DFT results

Q: What does ωB97M-V//ωB97X-D3(BJ) give for the gas-phase dissociation ZrCl4(NMe3) → ZrCl3(NMe3) + Cl (remark: not checked against measurements)?
A: The energy required to break the bond at T = 0 K is 4.65 eV.

Q: What does HSE06 on r2SCAN geometries give for an O atom (bonded to 2 Ga and 1 Zn; 3.49 Å from the defect) at an O vacancy holding two H (charge +2; as one H on metal and a hydroxyl; the missing O was bonded to 2 In and 1 Ga; nearest metals Ga at 1.9 Å, In at 2.0 Å, In at 2.3 Å, Ga at 3.3 Å and Zn at 3.6 Å) in amorphous InGaZnO4 generated with a cooling rate of 3 K/ps (remark: such values missed their lab check; a learned potential made the glass)?
A: The ¹⁷O quadrupolar coupling constant C_Q is 5.55 MHz.

Q: What does r2SCAN+rVV10 give for the reaction Si-O + H2O → Si-OH + H-O of one molecule with one Si-O bond in amorphous Na2Si2O5 network (at one 1.67 Å bond picked for a low product, with the attacked Si bonded to 4 O, and the leaving O to 2 Si and 1 Na at angles of 92° and 150° to the bond, with the molecule beside it, before it reacts) (remark: a learned potential made the glass; other bonds change too)?
A: The attacked-Si Bader charge is 3.20 e, the Bader effective charge of the departing O atom is -1.66 e, the net Bader charge on the reacting molecule's O is -1.34 e and the transferred-H Bader charge is 0.63 e.

Q: What does rev-vdW-DF2 give for subsurface interstitial H under the Pd(111) surface (1.7 H atoms/nm², most stable site up to 2.15 Å deep) (remark: this method missed its lab check on pure metals)?
A: The H solution energy relative to half a gas-phase H2 molecule (negative if exothermic) is -0.17 eV and the relative energy (on-surface hydrogen taken as zero) is 0.40 eV.

Task: estimate the ωB97M-V//ωB97X-D3(BJ) result for the gas-phase dissociative electron attachment e⁻ + RuClBr3 → RuClBr2⁻ + Br (remark: not checked against measurements).
Answer: thermochemical threshold at 0 K -2.06 eV

Q: What does LAK on r2SCAN geometries give for an O atom (bonded to 1 In and 2 Ga; to 2 In and 2 Ga without the defect; 3.24 Å from the defect) at an O vacancy holding one H (charge +1; as H on metal; the missing O was bonded to 2 In and 1 Ga; nearest metals In at 2.0 Å, In at 2.1 Å, Ga at 3.0 Å, In at 3.3 Å and Zn at 3.3 Å) in a-InGaZnO (In:Ga:Zn = 1:2:1) (remark: such values missed their lab check; a learned potential made the glass; the sign means little, as η is near 1)?
A: The ¹⁷O quadrupolar coupling constant C_Q is 2.39 MHz.

Task: estimate the r2SCAN+rVV10 result for the reaction H* + H* → H2(g) (recombinative desorption) at two neighbouring top atoms (N-H and N-H) on H-covered AlN(000-1) (H on three top atoms in four, 1.00 nm² cell) (remark: its electronic state is in doubt).
Answer: R(H-H) in the transition-state geometry, new bond 0.82 Å, transition-state interatomic distance of the N–H bond broken in the reaction, smaller of two values 1.87 Å, TS bond length of the longer of the two N–H bonds that are cleaved 1.97 Å and lower bound on the size of the imaginary frequency along the reaction coordinate at the TS 458 1/cm

Q: What does r2SCAN-D4//ωB97X-D3(BJ) give for the gas-phase dissociative ionization e⁻ + MeCH=NH → CH3CNH⁺ + H + 2 e⁻ (parent molecule: ethanimine)?
A: The thermochemical threshold at 0 K is 10.21 eV.

Task: estimate the harmonic transition-state theory on r2SCAN+rVV10//rev-vdW-DF2 result for the reaction SiCl3N(CH3)2* → SiCl2N(CH3)2* + Cl* on Ru/Si-terminated CsCl-type RuSi(110) (remark: the same calculation in rev-vdW-DF2 missed its lab check on barriers).
Answer: log10 of the forward rate constant in s⁻¹ at 200 °C 1.7, log10 of the forward rate constant in s⁻¹ at 300 °C 3.5, log10 of the forward rate constant in s⁻¹ at 400 °C 4.8, log10(k_rev/s⁻¹) at 300 °C, per site at unit coverages -2.2 and log10 of the reactive sticking probability at 300 °C -6.4

Q: What does r2SCAN give for β-molybdenum monoboride?
A: The a is 3.147 Å, the length of lattice vector b is 8.4926 Å and the c lattice constant is 3.0827 Å.
Measurements on it find a = 3.142, b = 8.496, c = 3.072 Å (on the paper's own axes).

Task: estimate the r2SCAN ΔSCF on r2SCAN+rVV10 geometries result for a surface Al atom (bonded to 6 Ru and Al, and to O of the adsorbate; 0.1 Å above the adsorbate-free surface's top heavy atom) beside intact adsorbed Ti(OMe)4 on bare RuAl(110) (coverage 1.00 per nm²) (remark: its lab check passed, but had no case like this).
Answer: Al 2p3/2 BE shift from the substrate signal 0.57 eV, initial-state contribution to the substrate-referenced aluminum 2p3/2 binding-energy shift 0.58 eV and Al 2p3/2 final-state shift vs. the substrate line -0.01 eV

Task: estimate the rev-vdW-DF2 result for NH3 on F-terminated TiN(111), with a full F layer occupying the next N layer's sites (coverage 1.08 × 10¹⁴ cm⁻², molecular state) (remark: not checked against measurements; an idealized termination).
Answer: adsorption energy E_ads (negative = exothermic) -0.12 eV

Task: estimate the r2SCAN+rVV10 result for the reaction [C4H9S]* + MoO2Cl2 → Cl* + [C4H9S]MoO2Cl at a full inhibitor layer of butanethiol (bound by BuSH → C4H9S* + ½ H2; 6.1 per nm²) on bare (111) face of copper (1.48 nm² surface unit cell) (remark: not checked against measurements).
Answer: overall reaction energy, separated reactants to separated products 0.74 eV

Task: estimate the rev-vdW-DF2 result for CF adsorbed on Ru(0001).
Answer: shortest interfacial C–Ru bond, adsorbate C to surface Ru 2.02 Å and d(C–F) in the adsorbate 1.34 Å

Q: What does PBE0-D3(BJ) give for the gas-phase reaction InCl2(NHiPr) → InHCl2 + HN=CMe2 (remark: not checked against measurements)?
A: The single-step enthalpy barrier at 298 K is 130.1 kJ mol⁻¹ and the ΔS^‡ for one step at 298 K, 1 bar is -12 J/(mol K).

Q: What does r2SCAN give for an O atom (bonded to 1 In, 1 Ga and 1 Zn; 3.86 Å from the defect) at interstitial H (charge +1; as a hydroxyl; nearest metals Zn at 2.4 Å, In at 2.4 Å, Zn at 2.5 Å, Zn at 2.7 Å and Zn at 2.7 Å) in a-InGaZnO (In:Ga:Zn = 1:3:2) (remark: not checked against measurements; a learned potential made the glass; without the cell's charged background, about 0.2 eV higher per unit of positive charge; with the core hole its sign may differ)?
A: The initial-state O 1s core-level shift (CLS) from the mean O binding energy in the defect-free film is -0.38 eV and the initial-state O 1s core-level binding energy shift relative to the same atom in the defect-free structure is 0.13 eV.